DFT results

Crystal	Space group	Theory	Volume per atom [Å3/atom]	experimental value
trigonal NbVC	P3m1	GGA-PBEsol	12.3	-
orthorhombic PtPdGeSi	Pmc2_1	MACE-MPA-0 (machine-learned potential)	15.8	-
monoclinic Hf2GeSiO8	C2/m	MACE-MPA-0 (machine-learned potential)	10.7	-
Pr2InGe2	P4/mbm	MACE-MPA-0 (machine-learned potential)	25.5	volume = 24.66 Å³/atom (diffraction)
orthorhombic ordered W0.5Mo0.5	Cmmm	GGA-PBEsol	15.5	-
tetragonal Y2BiSb	P4/mmm	GGA-PBE	30.8	-
monoclinic Li3AlGa2S6	C2	r2SCAN+D3(BJ)-ATM	19.4	-
orthorhombic ScBiO2Se	Cmcm	GGA-PBEsol	16.6	-
trigonal Sc2InAlN4	P3m1	PET-OMAD-S+D3(BJ) (machine-learned potential)	13.2	-
orthorhombic iron tetraboride	-	GGA-PBEsol	7.0	volume = 7.28 Å³/atom (diffraction)
rutile-type zinc difluoride	-	GGA-PBEsol	11.7	volume = 11.56 Å³/atom (diffraction)
trigonal Pt2Ga3	P-3m1	PET-MAD-S 1.6 (machine-learned potential)	16.4	volume = 15.95 Å³/atom (diffraction)
SrCaTi2O6	I-42m	GGA-PBEsol	11.5	-
alpha-quartz silicon dioxide	P3_221	GGA-PBEsol	12.8	volume = 12.62 Å³/atom (diffraction)
alpha-HgI2	P42/nmc	PBE+D3(BJ)	40.4	volume = 39.46 Å³/atom (diffraction)
palladium (Pd)	-	DFT-LDA	14.1	volume = 14.75 Å³/atom (diffraction)